First-principles data

As measured, unstrained La2O3 (P-3m1) has a band gap of 5.4 eV (single crystal, optical absorption edge). LAK predicts that hexagonal La2O3 in P-3m1 (+2.4% biaxial strain in the (10-10) plane) has a theoretical band gap E_g of 4.28 eV.